Simulation summary

Sn2SSe3 (P-1)
functional: r²SCAN+D3(BJ)
lattice constant a: 6.642 Å
lattice constant b: 7.564 Å
lattice constant c: 7.565 Å
density: 5.414 g/cm³
mean distance to the nearest neighbour: 2.645 Å

Bi-IV (Cmce)
functional: PBEsol
volume: 31 Å³/atom
experimental value: Bi (R-3m): volume = 35.07 Å³/atom (78 K, diffraction)

URhAl (P-62m), +1.5% uniaxial strain along [0001]
functional: PBEsol+SOC
theoretical band gap: 0.0 eV
experimental value: unstrained URhAl (P-62m): band gap = 0 eV (a metal, no gap)

La2Ag2Cu (C2/m)
functional: HSE06
volume: 25 Å³/atom

MnPt2Cd (P4/mmm)
functional: r²SCAN
energy of formation: -0.6 eV/atom

In2Ga3As5 (Imm2)
functional: revPBE0
theoretical smallest direct gap: 1.372 eV
experimental value: Ga0.6In0.4As (alloy, F-43m): band gap = 0.9 eV (polycrystal, direct, n-type, extrapolated to 0 K, optical absorption)

HfFeRhIn (F-43m)
functional: SCAN
density of states within about 0.2 eV of the Fermi level: 0.188 states/eV per atom
mean Fermi velocity: 2.073 10⁵ m/s

delafossite CuInO2
functional: B3PW91
theoretical band gap: 2.1 eV

WZnAl2 (I-4m2)
functional: optB88-vdW
energy of formation: -0.1 eV/atom

GdFe9Ga4B (I4/mcm)
functional: PBE+U
theoretical gap between filled and empty bands at the mesh's k-points, which can be wider than the band gap (0 if under 0.1 eV): 0.00 eV

3R-MoSe2 (R3m), -1% uniaxial strain along [0001]
functional: LAK
theoretical smallest direct gap: 1.716 eV
experimental value: unstrained MoSe2 (P63/mmc): smallest direct gap = 1.47 eV (single crystal, optical absorption)

Ca2Ag2ZnNi7 (Pm)
functional: r²SCAN+rVV10
density of states within about 0.4 eV of the Fermi level: 0.946 states/eV per atom

Co4CuIn3 (P4/mmm)
functional: PBEsol
net moment: 0.2 μB/atom

FePt (Pm-3m)
functional: PBEsol
remark: not the ground state
net moment: 1.7 μB/atom
experimental value: FePt (P4/mmm): saturation moment per atom = 1.7 μB (magnetization)

MgLa2CoO6 (R-3), +0.8% uniaxial strain along [0001]
functional: r²SCAN
volume: 11 Å³/atom

PdAuIn4 (P4/mmm)
functional: r²SCAN
lattice constant a: 4.574 Å
lattice constant c: 6.501 Å
density: 9.314 g/cm³
mean distance to the nearest neighbour: 2.785 Å